Simulation summary

compound, symmetry, system, method, computed band gap [eV], lab value
Mg3Zn3S4Te2, P3m1, -, r²SCAN, 0.68, -
YRu2P2, I4/mmm, -, SG4, 0.00, -
ordered InP0.4Sb0.6, R3m, -, HSE, 0.00, -
Cs2 H4 Zn1, I4/mmm, -, DSH, 3.51, -
MgZn3Se3Te, Pmm2, -, HSE, 2.17, -
LaIr, Cmcm, -, HSE, 0.00, -
Mo6AlSn, Pm-3, -, LDA, 0.00, -
Al4 Ni3 Pt1, Pmmm, -, r²SCAN, 0.00, -
Cs1 Sc1 Te2, R-3m, -, HSE, 1.62, -
N4 Nb1 V1 Zr2, P3m1, -, HISS, 0.00, -
ordered Mg0.5Cd0.5O, Pmmn, on the lattice of MgZnO2, r²SCAN+rVV10, 2.22, -
As2 Br1 C1 Cl1 Sr2, Cm, "-1.5% uniaxial strain along [010], other dimensions held", r²SCAN+rVV10, 1.40, -
C2 Ge3 Pb3, R3m, -, HSE03, 0.00, -
ordered Ba0.25Sr0.5Ca0.25Se, P2/m, -1% uniaxial strain along [100], HSE, 2.92, -
Cs2 F5 K1 O1 Zr1, I4mm, -, mBEEF, 5.77, -
manganese thiogallate, I-4, -, rVV10+U, 2.13, "band gap = 3.75 eV (single crystal, along c, spectroscopic ellipsometry)"
NiAu3, P4/mmm, -, OFR2, 0.00, -
Ga5 In1 P6, P31m, -, HSE, 2.07, -
I6 In2 K1 La1, R3, -, r²SCANh, 3.30, -
Ag2 In1 Y1, Fm-3m, -, LDA+U, 0.00, -
Au2 Ge2 Sc1 Y1, P3m1, +0.8% biaxial strain in the (0001) plane, GGA-PBEsol, 0.00, -
Cu3Au-type NbIr3, -, -, LDA (VWN), 0.00, -
Y3PtZn2, P-3m1, -, r²SCAN, 0.00, -
Na1 S1 Te1 Y1, R3m, on the lattice of YInSTe, M06, 2.91, -